Computed values

According to SCAN, MgNi2O4 in Fddd (remark: not the ground state) has a density of states within about 0.4 eV of the Fermi level of 0.217 states/eV per atom and a largest spin moment on one atom of 0.932 μB.

According to DFT-PBEsol, LaNiBN in #129 (+1.6% biaxial strain parallel to (110)) has a lattice constant a of 3.714 Å, a lattice constant c of 7.487 Å, a density of 7.154 g/cm³, a mean distance to the nearest neighbour of 1.897 Å, a shortest distance from Ni to its first shell of neighbours of 2.142 Å and a longest distance from Ni to its first shell of neighbours of 2.142 Å. When unstrained LaNiBN (P4/nmm) is measured, a = 3.72, c = 7.59 Å.

According to DFT-PBE, half-Heusler HfPtGe in #216 has an elastic constant C44 of 77.53 GPa, a Poisson's ratio (Hill average) of 0.322, a longitudinal speed of sound in a polycrystal of 4.291 km/s, a transverse speed of sound in a polycrystal of 2.199 km/s and an elastic Debye temperature of 272.1 K.

According to DFT (LDA), RbKRe4As4 (rubidium potassium rhenium arsenide) in #12 (+0.5% biaxial strain parallel to (010)) has a lattice constant a of 15.17 Å, a lattice constant b of 3.940 Å, a lattice constant c of 7.325 Å, a density of 9.069 g/cm³, a mean distance to the nearest neighbour of 2.658 Å and a shortest distance from Re to its first shell of neighbours of 2.473 Å.